Simulation summary

1. hcp Ti, neutral C at an interstitial site, relative to the pure elements, supercell of 36 atoms: MACE-MPA-0 (machine-learned potential) energy of formation -1.6 eV
2. Sn2Pt2S2SbSe5 (P3m1), middle pair: PET-MAD-S 1.6 (machine-learned potential) (remark: doubtful: it includes the strain energy of another functional's geometry) pair binding energy (negative = bound) 0.920 eV
3. Sn$_{2}$PtS$_{3}$Se$_{3}$ (#8), neutral missing Se atom (site 1 of 3), periodic cell with 36 atoms: PBE0 theoretical largest gap near E$_{F}$ 1.970 eV, theoretical HOMO-LUMO gap 1.970 eV
4. Na (#229): DFT (LDA) density of states within about 0.4 eV of the Fermi energy 0.438 states/eV per atom, Voigt–Reuss–Hill shear modulus 3.26 GPa, isotropic Young's modulus in the Voigt–Reuss–Hill (VRH) scheme 8.74 GPa, single-crystal elastic constant C11 10.39 GPa, single-crystal elastic constant C12 8.33 GPa, single-crystal elastic constant C44 6.71 GPa [experiment: shear modulus = 2.1 GPa (Voigt-Reuss-Hill average of measured elastic constants), Young's modulus = 6.79 GPa (bcc), C11 = 7.4 GPa (bcc, single crystal, 300 K, adiabatic), C12 = 6.2 GPa (single crystal, 298 K, adiabatic), C44 = 4.2 GPa (300 K)]